orthorhombic TiB (space group #62); DFT (PBEsol); volume per atom 10.4 Å3/atom [experimental value: volume = 10.67 Å³/atom (diffraction)]
hexagonal GaMnVC (space group #187); DFT (r2SCAN) (remark: doubtful); volume per atom 11.7 Å3/atom
monoclinic GaFeInF6 (space group #5); PET-OMat-S (machine-learned potential); volume per atom 17.0 Å3/atom
Fe3Co2Ni5 (space group P3m1); EAM (force field); volume per atom 11.2 Å3/atom
Pd2Pt6In (space group Imm2), +2.25% biaxial strain in the (100) plane; DFT (r2SCAN); volume per atom 15.7 Å3/atom
monoclinic Pb2BaCs2Te4 (space group #12); DFT (PBEsol); volume per atom 42.3 Å3/atom
triclinic Rb2TeSeS4 (space group #1), +2.4% uniaxial strain along [001]; PET-OMat-S (machine-learned potential); volume per atom 33.2 Å3/atom
rhombohedral Sb2AsTe (space group #166); DFT (LDA); volume per atom 27.1 Å3/atom
BaAgCu2 (space group R-3m); hybrid DFT (HSE06); volume per atom 24.4 Å3/atom
monoclinic Ni3IrGe2Si2 (space group #6), +2.4% uniaxial strain along [001]; DFT (PBEsol); volume per atom 13.2 Å3/atom
RhZn2Ga (space group P21/m), +1% biaxial strain in the (001) plane; PET-MAD-S 1.6 (machine-learned potential); volume per atom 14.1 Å3/atom
Nb2RuCo3 (space group R-3m), -1.5% biaxial strain in the (0001) plane; DFT (r2SCAN); volume per atom 13.0 Å3/atom
orthorhombic ordered Hf1.5Ti0.5Cu3 (space group #38); DFT (PBEsol); volume per atom 14.8 Å3/atom
cubic Fe4ReV (space group #216); PET-OMat-S (machine-learned potential); volume per atom 11.8 Å3/atom
chalcopyrite AlCuS2, +2% biaxial strain in the (110) plane; MACE-MPA-0 (machine-learned potential); volume per atom 19.3 Å3/atom [experimental value: unstrained AlCuS2 (I-42d): volume = 18.57 Å³/atom (diffraction)]
trigonal WNbSi3C5 (space group #156); DFT (PBEsol); volume per atom 11.5 Å3/atom
In2CS (space group I-42d); WC; volume per atom 20.4 Å3/atom
monoclinic InB3P3As (space group #8), -1% biaxial strain in the (001) plane; DFT (r2SCAN); volume per atom 15.3 Å3/atom
rock-salt CaO; rev-vdW-DF2; volume per atom 13.8 Å3/atom [experimental value: volume = 13.94 Å³/atom (298 K, diffraction)]
hexagonal GaAu2Mg (space group #194), +1% biaxial strain in the (11-20) plane; DFT (r2SCAN); volume per atom 18.2 Å3/atom [experimental value: unstrained GaAu2Mg (P63/mmc): volume = 17.91 Å³/atom (297 K, diffraction)]
cubic Rh3SnTa12 (space group #202); PET-OMat-S (machine-learned potential); volume per atom 17.6 Å3/atom
Be2Pb5S5Se2 (space group Cm); DFT (r2SCAN); volume per atom 26.7 Å3/atom
URh2Si2 (space group I4/mmm); SevenNet-0 (machine-learned potential); volume per atom 16.3 Å3/atom [experimental value: volume = 16.10 Å³/atom (diffraction)]
cubic MnCrVGe (space group #216), -2.4% uniaxial strain along [110]; DFT (r2SCAN) (remark: doubtful); volume per atom 12.3 Å3/atom
orthorhombic ordered V3Al0.5Ga0.5 (space group #38); DFT (PBEsol); volume per atom 13.3 Å3/atom
orthorhombic CrZr2Hf2N5 (space group #71), spins alternating (110) planes; DFT (PBEsol); volume per atom 11.0 Å3/atom
rhombohedral Pt2PdSi4 (space group #166), -0.8% biaxial strain in the (0001) plane; DFT (PBEsol); volume per atom 15.6 Å3/atom
hexagonal NiCoRe6 (space group #187); DFT (PBEsol); volume per atom 13.6 Å3/atom
tetragonal PtCo8 (space group #139); MACE-MPA-0 (machine-learned potential); volume per atom 11.5 Å3/atom
hexagonal Zn3RuY3Ge2 (space group #189); optB88-vdW; volume per atom 19.9 Å3/atom
monoclinic FeSc4SeS2 (space group #10); vdW-DF2; volume per atom 20.2 Å3/atom
NaSbS2 (space group C2/m); DFT (PBEsol); volume per atom 22.3 Å3/atom [experimental value: NaSbS2 (P-1): volume = 23.95 Å³/atom (diffraction)]